Computed values

- Zn3Al [Imm2]: DFT (LDA) calculated band gap 0.00 eV
- GaAlN2 [R3m]: DFT-HSE06 calculated band gap 4.08 eV
- Ge3Si [P-4m2], at 2 GPa: M06-SX calculated band gap 0.98 eV
- GaAl2N3 [Imm2], uniaxially strained by +0.75% along [001]: DFT-HSE06 calculated band gap 4.50 eV; vs experiment: GaAl2N3 (alloy, P63mc): band gap = 4.87 eV (film, optical transmittance and reflectance)
- magnesium sulfide (MgS) [P42/mnm]: DFT-r2SCAN calculated band gap 4.07 eV
- Sr2ZnPbTe4 [P2/m]: DFT-HSE06 calculated band gap 1.11 eV
- Ca2Cu4Te3Se [Cm], at 1.5 GPa: DFT-PBEsol calculated band gap 0.64 eV
- ZrSn2S5Se [P3m1], under biaxial strain of -1.6% in the (0001) plane: sX-LDA calculated band gap 0.85 eV
- LiRhS2 [P-3m1]: DFT-PBEsol calculated band gap 0.77 eV
- Ti2NiAu [P4mm], under biaxial strain of -1.2% in the (100) plane: SCAN calculated band gap 0.00 eV
- 1T-tantalum diselenide, uniaxially strained by +2% along [1-100]: HSE06+D3(BJ) calculated band gap 0.00 eV; vs experiment: unstrained TaSe2 (2H, P63/mmc): band gap = 0 eV (a metal, no gap)
- HfPdNi2Ge2 [P4mm], +3% biaxial strain in the (001) plane, other dimensions held: HISS+SOC calculated band gap 0.00 eV
- HfZr2PbO8 [I-42m], at 10 GPa: DFT-HSE06 calculated band gap 3.71 eV
- Ba3Y [Fm-3m]: DFT-HSE06 calculated band gap 0.00 eV
- indium sulfide (In2S3) [Cm]: RS-DDH calculated band gap 2.01 eV; vs experiment: In2S3 (I41/amd): band gap = 2.12 eV (powder, optical characterisation)
- Ti2W2C3 [Imm2]: DFT-PBEsol calculated band gap 0.00 eV
- Ba3FeBi2O9 [P-3m1], at 3 GPa: DFT-HSE06 calculated band gap 0.00 eV
- LaAuSn [P63mc], (0001) biaxial strain, ε∥ = +2%, ε⊥ = 0: DFT-HSE06 calculated band gap 0.00 eV
- HfMo3N4 [Pm-3m]: DFT-r2SCAN calculated band gap 0.00 eV
- Ga2Sb2S3Te3 [R-3m]: rVV10 calculated band gap 0.00 eV
- CaYIr3Rh [R3m]: DFT-HSE06 calculated band gap 0.00 eV
- Si5C3Sn2 [Imm2]: DFT-r2SCAN calculated band gap 0.00 eV
- KNaAg2C4N4 [P2/m]: DFT-HSE06 calculated band gap 4.19 eV
- Be2Zn3SSe4 [R3m]: DFT-HSE06 calculated band gap 3.01 eV
- Ba2CaZn3O3S3 [R3]: DFT-HSE06 calculated band gap 3.63 eV
- In2Al3GaAs4P2 [Cm]: DFT-HSE06 calculated band gap 1.39 eV
- AlB2N2P [I-4m2]: DFT (LDA) calculated band gap 0.84 eV
- ScNi4Au [F-43m], uniaxially strained by +1.2% along [111]: DFT-r2SCAN calculated band gap 0.00 eV
- HfMoSi4C6 [Pmm2]: DFT-HSE06 calculated band gap 0.00 eV
- MgZn3S3Se [Amm2], under biaxial strain of -3% in the (001) plane: PBEsol0 calculated band gap 3.66 eV
- Hf2Mo [Cmcm]: DFT-PBEsol calculated band gap 0.00 eV
- ScInAl2N4 [C2/m], under biaxial strain of +1.6% in the (100) plane: DFT (LDA) calculated band gap 1.80 eV